First-principles data

AlCo2Ir in Immm by DFT-PBE -> average DOS within approximately ±0.2 eV of the Fermi level 0.974 states/eV per atom, average Fermi velocity 2.454 10⁵ m/s, spin polarization near the Fermi level -59.57 %, highest spin moment of any atom 1.670 μ_B
PbSi3Ge4 in P3m1 by DFT-PBE -> density 4.952 g cm⁻³, average nearest-neighbour interatomic distance 2.469 Å, lattice parameter a 4.065 Å, c-axis lattice parameter 13.64 Å, ⟨d⟩ from the Pb site to its 4 NNs 2.685 Å
ζ′-Au5Sn by PET-MAD-S 1.6 (machine-learned potential) -> atomic volume 19 A^3/atom; vs measured: volume 17.88 Å³/atom (diffraction)
Cd2Se3Zn in I-4m2 by HSE06@PBE -> calculated energy band gap 1.5 eV; vs measured: Cd2Se3Zn (alloy, P63mc): band gap 1.99 eV (295 K, photoluminescence)
AuCdSb in F-43m by DFT (LDA) -> lowest zone-centre optic mode frequency (negative when imaginary) 117.8 cm-1
GeNbO8Zr2 in P-4m2 by DFT-PBEsol -> density 6.109 g cm⁻³, average nearest-neighbour interatomic distance 2.000 Å, lattice parameter a 3.523 Å, c-axis lattice parameter 10.43 Å, ⟨d⟩ from the Nb site to its 4 NNs 1.988 Å
HfN2Zr in P-6m2 by DFT-PBE -> average DOS within approximately ±0.2 eV of the Fermi level 0.270 states/eV per atom
S4Tl2ZnZr in C2/m by DFT-PBE (remark: doubtful) -> average electron effective mass 0.71 m0
B2 BeCo by DFT-PBEsol -> magnetic moment per atom 0.2 μB per atom
Mg4TeO7 in F-43m by MACE-MPA-0 (machine-learned potential) -> K0 105 GPa
hexagonal tungsten carbide, biaxially strained by +3% in the (0001) plane, cell otherwise fixed by PET-OMAD-S (machine-learned potential) -> ΔE vs. the undeformed cell 45.29 meV per atom, avg. in-plane stress (+ = tension) 22.02 GPa
TiSnSSe3, sheet by PBEsol+SOC -> work function Φ 5.8 eV